{"formula": "SICl", "sg": "No. 1", "case": "on the lattice of SeICl", "xc": "HSE06+D3", "calculated electronic band gap [eV]": 2.63}
{"formula": "CaMg3AsSe2Cl", "sg": "Immm", "xc": "PBE0", "calculated electronic band gap [eV]": 2.50}
{"formula": "linzhiite (FeSi2)", "case": "-1% uniaxial strain along [001]", "xc": "HSE06", "calculated electronic band gap [eV]": 0.00, "measured": "unstrained FeSi2 (β, Cmce): band gap 0.85 eV (direct, approximate)"}
{"formula": "SrTaNO2", "sg": "No. 99", "xc": "PBEsol", "remark": "doubtful: two programs disagree under PBEsol", "calculated electronic band gap [eV]": 0.99, "measured": "SrTaNO2 (alloy, I4/mcm): band gap 2.16 eV (diffuse reflectance)"}
{"formula": "IrAlS", "sg": "No. 31", "case": "on the lattice of IrGaS", "xc": "DD-r2SCANH", "calculated electronic band gap [eV]": 1.10}
{"formula": "TiVMoRu", "sg": "No. 216", "case": "on the lattice of TiVMoCo", "xc": "LDA", "calculated electronic band gap [eV]": 0.00}
{"formula": "WF5", "sg": "No. 15", "case": "+2.4% biaxial strain in the (001) plane", "xc": "optB88-vdW", "calculated electronic band gap [eV]": 0.00}
{"formula": "SnSiO4", "sg": "Cmmm", "case": "-1% uniaxial strain along [001]", "xc": "SCAN", "calculated electronic band gap [eV]": 2.99}
{"formula": "SrN6", "sg": "No. 70", "case": "at 7.5 GPa", "xc": "PBEsol", "calculated electronic band gap [eV]": 3.56}
{"formula": "LaSc2Al3N6", "sg": "No. 156", "xc": "HSE06", "calculated electronic band gap [eV]": 0.00}
{"formula": "SiF4", "sg": "No. 217", "case": "at 4 GPa", "xc": "HSE06+D3", "calculated electronic band gap [eV]": 10.37}
{"formula": "BaAlGaSe4", "sg": "Ama2", "xc": "LC-ωPBE", "calculated electronic band gap [eV]": 8.14}
{"formula": "InGaAl2Sb3As", "sg": "No. 8", "xc": "DD-PBE0", "calculated electronic band gap [eV]": 0.91}
{"formula": "Cu5Bi", "sg": "No. 12", "xc": "r2SCAN", "calculated electronic band gap [eV]": 0.00}
{"formula": "BeCd2O3", "sg": "Imm2", "case": "on the lattice of BeZn2O3", "xc": "PBEsol+D3(BJ)", "calculated electronic band gap [eV]": 0.70}
{"formula": "GaAl6P4As3", "sg": "No. 160", "case": "-2% biaxial strain in the (11-20) plane", "xc": "rev-vdW-DF2", "calculated electronic band gap [eV]": 1.13}
{"formula": "AlB4N5", "sg": "No. 160", "xc": "GFN1-xTB (tight binding)", "calculated electronic band gap [eV]": 1.05}
{"formula": "cubic Sr2Si", "sg": "No. 225", "case": "+0.8% biaxial strain in the (001) plane", "xc": "HSE06", "calculated electronic band gap [eV]": 0.77}
{"formula": "Lu2AlSn3O6", "sg": "C2/m", "case": "on the lattice of Lu2ScSn3O6", "xc": "r2SCAN", "calculated electronic band gap [eV]": 0.00}
{"formula": "Nb4PdAg", "sg": "Cmmm", "xc": "optB88-vdW", "calculated electronic band gap [eV]": 0.00}
{"formula": "Pb3CdSe2Te2", "sg": "No. 160", "xc": "PBEsol", "calculated electronic band gap [eV]": 0.59}
{"formula": "Na3HF2", "sg": "Immm", "xc": "HSE06", "calculated electronic band gap [eV]": 5.88}
{"formula": "Ta3MoAs4", "sg": "C2", "xc": "r2SCAN", "calculated electronic band gap [eV]": 0.00}
{"formula": "In4Ga2P3As3", "sg": "No. 156", "xc": "MGGAC", "calculated electronic band gap [eV]": 1.15}
{"formula": "Ga2Se2Te", "sg": "No. 109", "case": "+1% uniaxial strain along [001]", "xc": "HSE06", "calculated electronic band gap [eV]": 2.62}
{"formula": "Rb2LiAlF6", "sg": "No. 164", "case": "-1% biaxial strain in the (11-20) plane", "xc": "MGGAC", "calculated electronic band gap [eV]": 8.67}
{"formula": "In2Ga2S2TeSe", "sg": "No. 6", "xc": "HSE06", "calculated electronic band gap [eV]": 1.73}
{"formula": "Cr2PdNi3P3", "sg": "No. 38", "xc": "HSE06", "calculated electronic band gap [eV]": 0.00}
{"formula": "ordered GaAs0.5Sb0.5", "sg": "No. 115", "case": "+0.75% biaxial strain in the (001) plane", "xc": "HSE06", "calculated electronic band gap [eV]": 0.77, "measured": "unstrained GaAs0.5Sb0.5 (alloy, F-43m): band gap 0.81 eV"}
{"formula": "Ga5Al3As8", "sg": "Amm2", "xc": "HSE06", "calculated electronic band gap [eV]": 1.81}
{"formula": "Ca2InGaAs2", "sg": "P4mm", "case": "at 3 GPa", "xc": "PBEsol", "calculated electronic band gap [eV]": 0.00}
{"formula": "Ti2VSi2", "sg": "No. 127", "case": "-1% uniaxial strain along [110]", "xc": "LDA (VWN)", "calculated electronic band gap [eV]": 0.00}